Simulation summary

HfZr4Se10 (space group R-3m) by MACE-MPA-0 (machine-learned potential) → bulk modulus K 81 GPa
GaTaO4 (space group C2) by TPSS → average electron effective mass 1.02 m0
Na3CuO3 (space group P42/mnm) by PBEsol → cell length a 9.164 Å, c lattice constant 4.436 Å, density 3.219 g/cm^3, mean nearest-neighbor separation 2.013 Å
Sn2GeSiO8 (space group Cmmm), -2.4% strain applied along the [001] axis by PBEsol → lowest optical-branch frequency at the BZ center (negative for an imaginary mode) 118.6 cm-1, mean clamped-ion dielectric constant 4.269, directionally averaged long-wavelength refractive index 2.066
In4N3As (space group Amm2), under biaxial strain of +2% in the (010) plane, other dimensions fixed by GFN1-xTB (tight binding) → total energy per atom referenced to zero strain 6.834 meV/atom, avg. in-plane stress (+ = tension) 2.688 GPa
boehmite (HAlO2) (space group Cmc21), (010) plane strained biaxially by +0.8% by PBE+D3(BJ) → lowest optical-branch frequency at the BZ center (negative for an imaginary mode) 228.2 cm-1, mean clamped-ion dielectric constant 2.912, directionally averaged long-wavelength refractive index 1.706 [observed: unstrained HAlO2 (Cmc21): refractive index 1.646 (at 589 nm, least principal value, optical mineralogy)]
Ga2AlSbAs2 (space group P3m1), -3% strain applied along the [11-20] axis by PBE → cell volume per atom 25.4 Å³/atom
CdCuS2 (space group P3m1) by PET-MAD-S 1.6 (machine-learned potential) → modulus of rigidity (Hill average) 17.62 GPa, Young's modulus E in the Hill approximation 48.61 GPa, elastic constant C11 90.76 GPa, elastic constant C12 54.33 GPa, elastic constant C13 47.45 GPa, elastic constant C33 130.4 GPa
V2TaNbO8 (space group C222), (001) plane strained biaxially by -3% by PBE → highest spin moment of any atom 1.730 μ_B, total energy per atom referenced to zero strain 13.54 meV/atom, avg. in-plane stress (+ = tension) -5.380 GPa
Pb4Ge5C (space group R3m) by r2SCAN → near-Fermi-level density of states (DOS, window half-width ≈ 0.2 eV) 0.226 states/eV per atom
BaCaTi2O6 (space group P4/mmm), -0.8% uniaxial strain along [110] by PBE → average electron effective mass 0.59 m0
MnPtNi6 (space group P4/mmm) by PBE → formation energy -0.08 eV/atom
ScGaAl2N4 (space group Pm) by BLYP → average electron effective mass 0.32 m0
InAgSi2O6 (space group I-42m) by r2SCAN → cell volume per atom 9.2 Å³/atom
BiSb3Te6 (space group R3m) by PBE+D3(BJ) → cell length a 4.303 Å, c lattice constant 59.87 Å, density 6.953 g/cm^3, mean nearest-neighbor separation 3.049 Å
WO3 (space group Pm-3m) by PBEsol → modulus of rigidity (Hill average) 131.8 GPa, Young's modulus E in the Hill approximation 335.8 GPa, E − E(P21/c) 28.69 meV/atom, isotropic Poisson ratio (VRH) 0.274, longitudinal wave velocity of the polycrystalline aggregate 7.764 km s⁻¹
La4MnOS6 (space group P63mc) by PBE (remark: not the ground state) → highest spin moment of any atom 4.049 μ_B
ScAl2B5P8 (space group Cm) by PBEsol → cell volume per atom 14.6 Å³/atom
ZrSeTe (space group P3m1) by optB88-vdW → calculated E_gap 0.00 eV
Li2NaAs (space group Fm-3m) by PBEsol → lowest optical-branch frequency at the BZ center (negative for an imaginary mode) 164.1 cm-1
NaPO3 (space group R-3c) by PBE → direction-averaged hole mass mh (harmonic mean) 1.570 m0
rutile VO2, -2.4% strain applied along the [001] axis by MACE-MPA-0 (machine-learned potential) → total energy per atom referenced to zero strain 3.649 meV/atom, uniaxial normal stress (compression negative) -4.296 GPa
Cs2HfI6 (space group Fm-3m), +2% biaxial strain in the (110) plane by r2SCAN (remark: without LO-TO splitting) → highest optical phonon frequency at Γ 150 cm-1
Al2NP (space group P3m1) by PBE → density 2.694 g/cm^3, mean nearest-neighbor separation 2.037 Å, cell length a 3.485 Å, c lattice constant 5.798 Å, avg. 1NN shell distance (Al site) 2.098 Å